Calculated properties

| compound | symmetry | case | functional | volume [Å³ per atom] | experimental value |
|---|---|---|---|---|---|
| Sn(NH2)I | Immm, #71 | - | optB86b-vdW | 22.4 | - |
| Ni4PdGaAs | P4/mmm, #123 | - | DFT (r2SCAN) | 12.6 | - |
| CsAg2Bi | R-3m | - | DFT (r2SCAN) | 35.9 | - |
| TlClO3 | R3m, #160 | without spin polarization | r²SCAN+rVV10 | 16.3 | - |
| BaPtSe6 | R-3, #148 | - | r²SCAN+rVV10 | 25.0 | - |
| pyrite-type FeSe2 | - | - | r²SCAN+rVV10 | 15.8 | FeSe2 (Pnnm): volume 16.48 Å³/atom (50 K, diffraction) |
| ZnTe4Cl4 | I-4, #82 | - | r²SCAN+D4 | 32.5 | - |
| V6RhSi | Pm-3, #200 | - | DFT (r2SCAN) | 13.1 | - |
| NbPdPt | Imm2, #44 | - | DFT (r2SCAN) | 15.7 | - |
| InPS4 | I-4, #82 | - | DFT (r2SCAN) | 25.0 | volume 23.87 Å³/atom (diffraction) |
| ZrSb2Se5 | C2/m, #12 | - | HSE06+D3 | 26.2 | - |
| CsNa2BP2 | I4/mmm, #139 | - | r²SCAN+rVV10 | 26.9 | - |